Computed values

compound	space group	case	measured	method	result
γ-lithium orthovanadate	-	-	-	r2SCAN	electron effective mass m* 19.00 m_0
Ti4Ni5Zn	No. 123	-	-	r2SCAN	C11 195 GPa; C12 158 GPa; C13 162 GPa; C33 189 GPa; C44 54.7 GPa; C66 75.5 GPa
C8H7EuO9S	No. 2	-	-	r²SCAN+rVV10	C11 36.5 GPa; C12 18.3 GPa; C13 33.1 GPa; C22 46.9 GPa; C23 24.3 GPa; C33 127 GPa
FeAsSe	P21/c	-	-	r2SCAN	C44 107 GPa; C55 92.6 GPa; C66 119 GPa; C15 10.3 GPa; C25 -13.2 GPa; C35 -28.8 GPa
Ba2Ag3AuGa4	No. 115	-	-	r2SCAN	unscreened free-electron (Drude) plasma energy 4.34 eV; lowest bare plasma energy over all polarisations 2.89 eV; lowest plasmon energy 10.59 eV; −Re(ε)/Im(ε) at a wavelength of 633 nm 0.93; opaque-surface solar absorptance α_sol 32 %; visible light transmission (VLT) through a 10 nm film 33 %
PaBr3Cl	No. 63	-	-	r²SCAN+rVV10	electron effective mass along a 37 m_0; electron effective mass along b 39 m_0; electron effective mass along c 45 m_0
BaMnGa3	No. 221	-	-	r2SCAN	interband imaginary permittivity ε″ at 0.5 eV 30; interband imaginary permittivity ε″ at 0.75 eV 29; interband imaginary permittivity ε″ at 1 eV 21; interband imaginary permittivity ε″ at 1.25 eV 22; interband imaginary permittivity ε″ at 1.5 eV 17; interband imaginary permittivity ε″ at 2 eV 16
Ca2Au3ZnGa4	No. 115	-	-	r2SCAN	Ca-3d N(EF) per eV per Ca atom 0.40; Au-5d N(EF) per eV per Au atom 0.11; Zn-3d N(EF) per eV per Zn atom 0.015; Ga-4s N(EF) per eV per Ga atom 0.057; Ga-4p N(EF) per eV per Ga atom 0.54
Mg4Pd7Ga6	No. 229	-	-	r2SCAN	Pd-4d N(EF) per eV per Pd atom 0.17; Ga-4s N(EF) per eV per Ga atom 0.10; Ga-4p N(EF) per eV per Ga atom 0.48
Sr6RhAg	No. 163	-	-	r2SCAN	principal component of the electric field gradient at the strontium site -5.39 ×10²¹ V/m²; electric field gradient asymmetry η at the strontium nucleus 0.22; absolute value of the nuclear quadrupole coupling constant of strontium 39.8 MHz; highest nuclear quadrupole resonance frequency of strontium 6.60 MHz; principal component of the electric field gradient at the rhodium site 0.67 ×10²¹ V/m²; electric field gradient asymmetry η at the rhodium nucleus 0.00
iodine bromide (IBr)	No. 63	-	-	r²SCAN+rVV10	mean Bader basin volume V_Bader of I 39.8 Å3; mean Bader basin volume V_Bader of Br 33.1 Å3
Sr4Au3Sn	No. 25	-	-	r2SCAN	ΔHf -0.8 eV/atom
YPSe2S2	No. 2	-	-	r²SCAN+rVV10	electron effective mass at 15° from [110] 0.68 m_0; electron effective mass at 18° from [1−1−1] 0.89 m_0; electron effective mass at 23° from the c axis 2.4 m_0
Y5InAl2	I4/mcm	-	-	r2SCAN	average volume per atom 28 Å³/atom
Ba3Zn3Al	No. 63	-	-	r2SCAN	ΔHf -0.2 eV/atom
Rb2NaAlCl6	No. 225	-	-	HSE06	calculated Eg 5.7 eV
Sc2NiIn2Sn4	No. 65	-	-	r2SCAN	Sc-3d N(EF) per eV per Sc atom 0.73; Ni-3d N(EF) per eV per Ni atom 0.35; In-5s N(EF) per eV per In atom 0.055; In-5p N(EF) per eV per In atom 0.28; Sn-5s N(EF) per eV per Sn atom 0.032; Sn-5p N(EF) per eV per Sn atom 0.29
Sc3ZrZn4	P4/mmm	-	-	r2SCAN	mean Bader effective charge QB of Sc 1.45 e; mean Bader effective charge QB of Zr 1.08 e; mean Bader effective charge QB of Zn -1.36 e
CsRhTe2	No. 166	-	-	r²SCAN shifted to the HSE06 gap + SOC	refractive index in the long-wavelength limit 3.56; ε∞ 12.7; RI at 589 nm 3.87; optical anisotropy Δn in the long-wavelength limit 0.806; birefringence at 589 nm 0.600; direct absorption onset at α = 1 μm⁻¹ 1.12 eV
Eu(SCN)2	C2/c	151Eu Mössbauer spectrum	-	r2SCAN	δIS (Eu, rel. to EuF3) -13.5 mm/s; nuclear quadrupole coupling constant of europium 15.43 mm/s; principal component of the electric field gradient at the europium site 12.3 ×10²¹ V/m²; electric field gradient asymmetry η at the europium nucleus 0.90
Sr2Cu3Ga5	No. 115	-	-	r2SCAN	perceptual lightness L* 83; CIELAB a* 0.00; CIELAB b* (+ yellow, − blue) 3; metric chroma C*ab 3
Pd2AgAu	P4/mmm	-	-	r2SCAN	mean Bader basin volume V_Bader of Pd 15.7 Å3; mean Bader basin volume V_Bader of Ag 14.9 Å3; mean Bader basin volume V_Bader of Au 17.9 Å3
cesium cyanate (CsOCN)	No. 46	-	-	r2SCAN	absolute value of the nuclear quadrupole coupling constant of nitrogen 0.702 MHz; highest nuclear quadrupole resonance frequency of nitrogen 0.574 MHz
C17H19NO3	P21	-	-	r²SCAN+rVV10	minimum H–O interatomic distance 0.99 angstrom; minimum H–N interatomic distance 1.03 angstrom; minimum C–H interatomic distance 1.08 angstrom; minimum C–O interatomic distance 1.28 angstrom; dNN(C–C) 1.37 angstrom
HfRhSi	Pnma	-	-	r2SCAN	Fermi-level DOS including spin-orbit effects 0.64 per eV per atom; E_coh (SOC) 6.43 eV/atom
Sc2S3	C2/m	-	Sc2S3 (Fddd): band gap 2.53 eV (powder, diffuse reflection spectroscopy)	GW (G0W0@r²SCAN)	calculated minimum direct band gap 2.95 eV; QP weight at the VBM 0.76; CBM quasiparticle weight Z 0.76
La2Ni4CuAs3	No. 115	-	-	r2SCAN	interband imaginary permittivity ε″ at 3 eV 9.6; interband imaginary permittivity ε″ at 5 eV 7.8
NaBi2US6	No. 146	-	-	r²SCAN+rVV10 shifted to the HSE06 gap	refractive index in the long-wavelength limit 2.80; ε∞ 7.82; RI at 589 nm 3.11; optical anisotropy Δn in the long-wavelength limit 0.046; birefringence at 589 nm 0.059; direct absorption onset at α = 1 μm⁻¹ 2.65 eV
YTiSi2O7	No. 5	-	-	r²SCAN+U	electron effective mass m* 30.00 m_0
ScCo3Ge2	C2/m	-	-	HSE06	calculated Eg 0.0 eV
CaTi(PO4)2	No. 15	-	-	r2SCAN	K0 79 GPa
C4H6CdN8S2	No. 14	-	-	r²SCAN+rVV10	CB effective mass mn* within the layers 4.2 m_0; density of states effective mass for electrons 7.8 m_0; effective conduction band density of states (300 K) 5.4e+20 per cm³; gap to the next-higher conduction band 0.00 eV; effective mass of holes 1.8 m_0; effective mass of holes within the layers 1.2 m_0